Computed values

| Formula | Symmetry | System | measured | Functional | Remark | Result |
|---|---|---|---|---|---|---|
| Ca2VO3 | Immm | neutral vanadium antisite on the calcium site, 36-atom simulation cell | - | GGA-PBEsol | - | net spin moment of the cell 3 μB; largest spin moment on one atom 2.144 μB |
| Ga4Al2AsSb5 | P1 | Sn substituting for Ga (next to 4 Sb), 1 in 12 | - | HSE | - | computed gap between filled and empty levels 0.000 eV |
| CaAg3In | I4mm | (100) surface, 4.1 Å film | - | r²SCAN | - | mean distance to the nearest neighbour 2.845 Å; distance between the film's outermost nuclei 3.480 Å; shortest distance between two atoms 2.759 Å |
| ordered Ga0.5Al0.5P | R-3m | (11-20) face, 9.6 Å thick layer | - | SG4 | - | electron affinity 4.3 eV |
| Ti2WCo3Ge3 | Amm2 | - | - | GGA-PBEsol | without LO-TO splitting | top optical phonon 317 cm⁻¹ |
| Sr4Cu4SbAs3 | I4mm | - | - | SevenNet-l3i5 (machine-learned potential) | - | volume 24 Å³ per atom |
| Na5MoNO4 | Cmcm | germanium-for-nitrogen substitution, 1 out of 4 | - | r²SCAN+D3(BJ)-ATM | - | computed widest gap near the Fermi level 0.747 eV; computed gap between filled and empty levels 0.083 eV |
| stannite-type Cu2HgGeS4 | - | selenium-for-sulfur substitution, 1 out of 16 | - | DFT-LDA | doubtful: it includes the strain energy of another functional's geometry | substitution energy 0.7 eV |
| RuCoGaGe | F-43m | (110) face, 6.2 Å thick layer | - | HSE | - | density of states within about 0.2 eV of the Fermi level 0.424 states/eV per atom |
| BaSr2CrF8 | P-1 | (110) surface, 10.6 Å film | - | r²SCAN+rVV10 | - | ionization potential 4.6 eV |
| Hf2ZrSnS8 | Pm | sheet, 2 layers | - | r²SCAN+D3(BJ) | - | computed band gap 1.2 eV |
| orthorhombic tritantalum pentanitride | - | zirconium-for-tantalum substitution (site 2 of 2), 1 out of 18 | - | r²SCAN | - | substitution energy 0.6 eV |
| Nb3Ni | Pm-3n | - | - | r²SCAN+rVV10 | - | density of states within about 0.4 eV of the Fermi level 1.085 states/eV per atom |
| Pt5InGe | P4/mmm | - | - | r²SCAN | - | lattice constant a 3.991 Å; lattice constant c 7.182 Å |
| disodium peroxide (NaO) | Immm | (100) face, 12.5 Å thick layer | - | rev-vdW-DF2 | - | electron affinity 1.9 eV |
| Mg2ScSn3 | Cmmm | (010) face, 14.3 Å thick layer | - | PET-OMat-S (machine-learned potential) | - | surface energy 0.5 J/m² |
| Ga2Al5As4Sb3 | R3m | neutral Sb-on-As antisite (site 1 of 4), 42-atom cell, from the pure elements | - | GGA-PBEsol | doubtful: it relaxed to a cell whose proportions differ from the given one's by over 8% | defect formation energy 0.4 eV |
| Nb3V4Sn2 | P-3m1 | (11-20) surface, 9.0 Å film | - | HSE | - | computed band gap 0.0 eV |
| Sc4RuInGa2 | R-3m | neutral ruthenium vacancy, 32-atom simulation cell | - | SCAN+rVV10 | - | density of states within about 0.4 eV of the Fermi level 0.442 states/eV per atom |
| CaV3Sb4 | Fmmm | germanium-for-antimony substitution (6-fold site), 1 out of 16 | - | HSE | - | substitution energy -0.8 eV |
| Ag2CuSbSe4 | I-42m | lithium-for-silver substitution, 1 out of 8 | - | r²SCAN | - | lattice constant a 5.745 Å; lattice constant c 12.40 Å; mean distance from the doped site to its 4 nearest neighbours 2.551 Å; change in volume per atom -0.749 % |
| Ba2MgGa3Al4 | P-4m2 | neutral aluminum vacancy (site 3 of 3), 30-atom simulation cell | - | HSE | - | density of states within about 0.4 eV of the Fermi level 0.293 states/eV per atom |
| FeNi2 | P-62m | - | - | r²SCAN | doubtful: it includes the strain energy of another functional's geometry | energy of formation 0.0 eV per atom |
| NiTi2O5 | Cmcm | (001) surface, 14.8 Å film | - | HISS | - | ionization potential 7.0 eV |
| PtNi6Ge | P-6m2 | neutral nickel vacancy (site 2 of 2), 24-atom simulation cell | - | optPBE-vdW | - | density of states within about 0.4 eV of the Fermi level 1.484 states/eV per atom; spin polarisation near the Fermi level -14.34 %; net spin moment of the cell 3.31 μB; largest spin moment on one atom 0.234 μB |
| Ti3Mo4RuN8 | Cm | neutral nitrogen vacancy (site 5 of 8), 32-atom supercell, referenced to the pure elements | - | r²SCAN | - | defect formation energy 3.0 eV |
| aluminium trichloride (AlCl3) | R-3 | - | AlCl3 (C2/m): volume 22.09 Å³/atom (diffraction) | r²SCAN+rVV10 | - | volume 22 Å³ per atom |
| SrAuP | P63/mmc | (11-20) face, 8.6 Å thick layer | - | GGA-PBEsol | - | ionization potential 3.6 eV |
| BaNiSi | - | (001)-oriented film, thickness ≈ 8 Å, indices referred to the ordered cell | - | GGA-PBEsol | - | density of states within about 0.2 eV of the Fermi level 0.849 states/eV per atom |
| SrO2 | - | (100) film, about 10 Å thick | - | r²SCAN | - | ionization potential 4.3 eV |
| ZrNbSn2S8 | Pm | aluminum-for-tin substitution (site 2 of 2), 1 out of 8 | - | mBEEF | - | density of states within about 0.4 eV of the Fermi level 0.190 states/eV per atom |
| La2MnIr3 | R-3m | ruthenium-for-iridium substitution, 1 out of 12 | - | MACE-MPA-0 (machine-learned potential) | - | substitution energy 0.9 eV |